{"compound": "Ag2MgGeSe4", "space_group": "I-42m", "method": "r²SCAN", "heat of formation [eV/atom]": -0.53}
{"compound": "InB3P3As", "space_group": "P3m1", "method": "PET-MAD-S 1.6 (machine-learned potential)", "wavenumber of the lowest-lying optical phonon at the Brillouin zone centre (negative if imaginary) [cm⁻¹]": 29.03}
{"compound": "ordered Ta0.25Nb0.75NiGa", "space_group": "P-43m", "method": "r²SCAN", "heat of formation [eV/atom]": -0.43}
{"compound": "BeRb2Cs2AsP", "space_group": "R3m", "system": "+1.5% equibiaxial strain in (0001)", "method": "r2SCAN+D3(BJ)-ATM", "remark": "without LO-TO splitting", "ω_max(Γ) [cm⁻¹]": 834}
{"compound": "ordered Al0.5Ga0.5SF", "space_group": "Pm", "method": "vdW-DF-cx", "ΔH_mix relative to GaSF (P3m1) and AlSF (P3m1) [meV per atom]": 0.820}
{"compound": "FeTaF6", "space_group": "Fm-3m", "system": "+2% uniaxial strain along [001], other dimensions held", "method": "r2SCAN+rVV10", "average DOS within approximately ±0.2 eV of the Fermi level [states/eV per atom]": 0.630, "spin polarisation in the vicinity of the Fermi level [%]": -100, "maximum local spin moment [Bohr magnetons]": 3.416, "strain energy per atom [meV per atom]": -1.919, "applied uniaxial stress (σ > 0 for tension) [GPa]": 2.060}
{"compound": "AlMo3CN", "space_group": "P-3m1", "method": "SCAN+rVV10", "remark": "doubtful: it includes the strain energy of another functional's geometry", "heat of formation [eV/atom]": -0.10}
{"compound": "ordered Sn0.125Si0.375Ge0.5", "space_group": "R3m", "method": "LAK", "remark": "doubtful: it includes the strain energy of another functional's geometry", "heat of formation [eV/atom]": 0.11}
{"compound": "MoZrS4", "space_group": "Pm", "system": "-1.5% equibiaxial strain in (001)", "method": "r2SCAN+D3(BJ)", "unit-cell edge length a [Å]": 5.819, "b lattice parameter [Å]": 3.288, "c-axis lattice parameter [Å]": 6.353, "ρ_calc [g/cm3]": 4.514, "average nearest-neighbour interatomic distance [Å]": 2.439, "minimum distance from Mo to its nearest neighbors [Å]": 2.413}
{"compound": "NdHI2", "space_group": "P63/mmc", "system": "on the lattice of LaHI2", "method": "r2SCAN+D3(BJ)", "net magnetization [μB per atom]": 0.75}
{"compound": "Au3Sr2Ge", "space_group": "R-3m", "system": "+1.5% equibiaxial strain in (0001)", "method": "r²SCAN", "calculated bandgap energy [eV]": 0.00}
{"compound": "MnBaCs2Br6", "space_group": "P-3m1", "system": "at the lattice parameters of Cs2SrMnBr6", "method": "HSE06", "remark": "without LO-TO splitting", "ω_max(Γ) [cm⁻¹]": 189}
{"compound": "SnZn2Se2S2", "space_group": "C2", "method": "r2SCAN+D3(BJ)", "harmonic average of the effective mass of holes over crystal directions [m_0]": 0.391, "ΔH_mix relative to Zn2SnSe4 (I-42m) and Zn2SnS4 (I-42m) [meV per atom]": 3.863}
{"compound": "silicon carbide", "space_group": "Cm", "method": "r²SCAN", "average distance from the C site to its 4 nearest neighbors [Å]": 1.770}
{"compound": "CuAcF6", "space_group": "C2/m", "system": "at a pressure of 2.5 GPa", "method": "LDA", "net magnetization [μB per atom]": 0.00}
{"compound": "InGeBiS", "space_group": "P3m1", "method": "HSE06+D3(BJ)", "heat of formation [eV/atom]": -0.22}
{"compound": "InKH2", "space_group": "Cmcm", "method": "GGA-PBEsol", "heat of formation [eV/atom]": -0.16}
{"compound": "Au2HfMg", "space_group": "Fm-3m", "system": "at the lattice parameters of MgHfPd2", "method": "LDA", "calculated bandgap energy [eV]": 0.00}
{"compound": "tetragonal perovskite potassium niobate", "system": "under uniaxial strain of +2% in the [001] direction", "method": "GGA-PBEsol", "wavenumber of the lowest-lying optical phonon at the Brillouin zone centre (negative if imaginary) [cm⁻¹]": -51.04, "⟨ε_∞⟩": 5.513, "zero-frequency electronic refractive index (directional average)": 2.348, "optical birefringence (extraordinary minus ordinary)": -0.279, "measured": "unstrained KNbO3 (Amm2): electronic permittivity = 4.5 (single crystal, at 1060 nm, square of refractive index at 1.06 um), refractive index = 2.33 (at 633 nm); unstrained KNbO3 (orthorhombic, Amm2): size of the birefringence = 0.1789 (single crystal, at 532 nm)"}
{"compound": "FeRhCoSi", "space_group": "F-43m", "system": "+2% uniaxial strain along [001]", "method": "r2SCAN+rVV10", "atomic volume [Å^3/atom]": 12.1}
{"compound": "GaCr2B", "space_group": "P6_3/mmc", "method": "GGA-PBEsol", "bulk modulus K [GPa]": 192}
{"compound": "Cd3Hg2Zn3S8", "space_group": "P3m1", "method": "PBEsol+D3(BJ)", "atomic volume [Å^3/atom]": 22.2}
{"compound": "nickel disilicide", "space_group": "Fm-3m", "system": "+3.6% equibiaxial strain in (111)", "method": "GAM", "average DOS within approximately ±0.2 eV of the Fermi level [states/eV per atom]": 0.324, "average Fermi velocity [10⁵ m/s]": 6.550, "unscreened plasma energy averaged over polarisation directions [eV]": 5.723, "bare in-plane plasma frequency ω_p,ab [eV]": 5.839, "Drude plasma frequency for light polarized along c [eV]": 5.484, "bulk resistivity × MFP, directional mean [10⁻¹⁶ Ω m²]": 11.81, "measured": "unstrained NiSi2 (Fm-3m): plasma energy = 4.6 eV (Drude fit to optical constants)"}
{"compound": "NaCl-type zinc selenide", "method": "HSE03", "remark": "without LO-TO splitting", "ω_max(Γ) [cm⁻¹]": 37, "measured": "ZnSe (zinc blende, F-43m): highest zone-centre phonon = 205 cm⁻¹ (powder, 300 K, Raman scattering)"}